Calculated properties

- elpasolite Cs$_{2}$NaBiCl$_{6}$: HSE06, corrected for spin-orbit coupling computed bandgap energy 3.74 eV; vs lab value: optical gap 3.1 eV (powder, diffuse reflectance)
- wurtz-stannite Cu$_{2}$CdSiS$_{4}$, based on the r2SCAN crystal structure: GLLB-SC computed bandgap energy 2.62 eV; vs lab value: band gap 2.45 eV (orthorhombic)
- Sr$_{2}$CaWO$_{6}$ (space group P2$_{1}$/c), based on the r2SCAN crystal structure: an optimally tuned hybrid with spin-orbit coupling computed bandgap energy 5.33 eV; vs lab value: band gap 3.6 eV (powder, diffuse reflectance)
- skutterudite RhAs$_{3}$: HSE06+D3 computed bandgap energy 0.00 eV
- calcite-type FeBO$_{3}$: vdW-DF-cx computed bandgap energy 0.77 eV
- Ga$_{2}$SnGeS$_{6}$ (space group Fdd2): revPBE+D3 (remark: D3 may have made this false; it relaxed far from the starting structure) computed bandgap energy 1.59 eV
- KCu$_{4}$AsS$_{4}$ (space group P2$_{1}$), based on the r2SCAN crystal structure: HISS computed bandgap energy 2.63 eV
- P$_{2}$Se$_{5}$ (space group P2$_{1}$/c), geometry optimized at the r²SCAN+rVV10 level: HSE06 with spin-orbit coupling computed bandgap energy 1.97 eV
- SiP$_{2}$O$_{7}$ (space group Pa-3): BEEF-vdW computed bandgap energy 5.65 eV
- δ-CsPbI$_{3}$ (space group Pnma): revPBE computed bandgap energy 2.66 eV
- Tm$_{2}$CdS$_{4}$ thiospinel: HSE06 hybrid DFT (remark: 4f levels left out) computed bandgap energy 2.14 eV; vs lab value: optical gap 2.4 eV (spinel, approximate, optical absorption)
- wurtzite AlN (space group P6$_{3}$mc), based on the r2SCAN crystal structure: G₀W₀@PBE computed bandgap energy 6.02 eV; vs lab value: band gap 6.2 eV (2H, 300 K)
- BiSbTeSe$_{2}$ (space group R3m): r2SCANh computed bandgap energy 1.04 eV; vs lab value: BiSbTeSe2 (alloy, R-3m): band gap 0.16 eV (300 K, onset of infrared transmittance)
- Cs2ZnSn3Se8 (space group P212121), on the r2SCAN+rVV10 structure: G₀W₀@r2SCAN computed bandgap energy 2.47 eV; vs lab value: band gap 2.12 eV (orthorhombic)
- defect chalcopyrite CdIn$_{2}$Te$_{4}$, geometry optimized at the r²SCAN+rVV10 level: an optimally tuned hybrid with spin-orbit coupling computed bandgap energy 1.59 eV; vs lab value: band gap 1.15 eV (293 K, indirect, unpolarized, optical absorption)
- KInS$_{2}$ (space group C2/c), geometry optimized at the r²SCAN+rVV10 level: HSE06 with spin-orbit coupling computed bandgap energy 3.22 eV
- HgCdSBr (space group Cmmm), on the r2SCAN+rVV10 structure: HSE06 with spin-orbit coupling computed bandgap energy 0.00 eV; vs lab value: HgCdSBr (orthorhombic): band gap 2.41 eV
- BiVO2(SeO3)2 (space group P21/c): r2SCANh computed bandgap energy 3.36 eV
- BaSrTi$_{2}$O$_{6}$ (space group Fm-3m), based on the r2SCAN crystal structure: LC-ωPBE computed bandgap energy 8.52 eV; vs lab value: Ba0.5Sr0.5TiO3 (alloy, Pm-3m): optical gap 3.2 eV (film, spin-coated at 8000 rpm on Si(100), annealed 850 C, reflectance Tauc plot)
- SnP2S6 (space group R3), on the r2SCAN+rVV10 structure: G₀W₀@r2SCAN computed bandgap energy 2.44 eV; vs lab value: band gap 2.3 eV (layered rhombohedral R3, single crystal, UV-Vis-NIR transmission)
- Rb$_{2}$AgVS$_{4}$ (space group Fddd), geometry optimized at the r²SCAN+rVV10 level: QSGW computed bandgap energy 2.98 eV
- Pb$_{5}$S$_{2}$I$_{6}$ (space group C2/m), geometry optimized at the r²SCAN+rVV10 level: B3LYP (remark: it relaxed far from the starting structure) computed bandgap energy 2.88 eV; vs lab value: optical gap 2.0 eV (single crystal, 298 K, approximate value, reflectance)
- La$_{4}$InSbS$_{9}$ (space group P4$_{1}$2$_{1}$2): PBE0 computed bandgap energy 3.91 eV; vs lab value: optical gap 2.07 eV
- B3 BeSe, based on the r2SCAN crystal structure: TASK computed bandgap energy 3.96 eV; vs lab value: band gap 4.0 eV
- monoclinic WO$_{3}$ (space group P2$_{1}$/c): HSE06 hybrid DFT computed bandgap energy 2.69 eV; vs lab value: band gap 2.61 eV (monoclinic, powder, UV-vis diffuse reflectance)
- K2Hg(CN)4 (space group Fd-3m): RPBE computed bandgap energy 5.94 eV
- NbS$_{2}$Cl$_{2}$ (space group C2/m), geometry optimized at the r²SCAN+rVV10 level: G₀W₀@r2SCAN computed bandgap energy 2.85 eV; vs lab value: band gap 1.89 eV (single crystal, 298 K, indirect, optical absorption)
- YAG (Y$_{3}$Al$_{5}$O$_{12}$), based on the r2SCAN crystal structure: CAM-B3LYP computed bandgap energy 9.59 eV; vs lab value: optical gap 6.9 eV (295 K, host exciton peak)
- NaI (space group Fm-3m): HSE06 hybrid DFT computed bandgap energy 4.65 eV; vs lab value: optical gap 5.6 eV (lowest absorption peak)
- Hg$_{3}$AsS$_{4}$Cl (space group P6$_{3}$mc): HSE06 hybrid DFT computed bandgap energy 2.43 eV; vs lab value: optical gap 2.41 eV (taken as an indirect gap, at room temperature, from a Tauc plot of absorption, on a single crystal)
- Cs$_{2}$CdGe$_{3}$S$_{8}$ (space group P2$_{1}$2$_{1}$2$_{1}$), geometry optimized at the r²SCAN+rVV10 level: GLLB-SC computed bandgap energy 4.09 eV; vs lab value: band gap 3.38 eV (orthorhombic)
- CdSnP$_{2}$ chalcopyrite, geometry optimized at the r²SCAN+rVV10 level: r2SCAN0 computed bandgap energy 2.03 eV; vs lab value: band gap 1.14 eV